Calculated properties

r2SCAN meta-GGA predicts that Cs3Mo3Se4 (space group #176) has a volume of 38.1 Å³ per atom.
DFT (PBE) gives B2CV2 (space group #166) (compare: mixture) a volume in PBE of 8.35 Å³ per atom and a formation energy in PBE of -0.585 eV per atom.
DFT (PBE) gives sodium metagallate (space group #33) a density of 3.78 g/cm³, an energy above competing phases of -158 meV/atom and a cohesive energy of 4.34 eV/atom. In the lab, it shows a density of 3.91 g/cm³ (β-NaFeO2 type).
r²SCAN+D4 predicts that C8N4S8 (space group #2) has a calculated band gap of 1.37 eV.
HSE06 hybrid DFT predicts that RbCaCl3 (space group Cmcm) has a calculated least direct gap of 6.76 eV.
r²SCAN+rVV10 predicts that IKO5Pd (space group #74) has a volume of 14.0 Å³ per atom.
r2SCAN meta-GGA predicts that MgNi2Sn (space group #225) has a shear modulus of 55 GPa and a Young's modulus of 144 GPa.
r²SCAN+rVV10 predicts that ClCuHO (space group #4) has a calculated band gap of 1.02 eV. Measurements on ClCuHO (P21/c) find an optical gap of 2.4 eV (roughly, taking the absorption edge as indirect, at room temperature, by optical absorption, on a powder).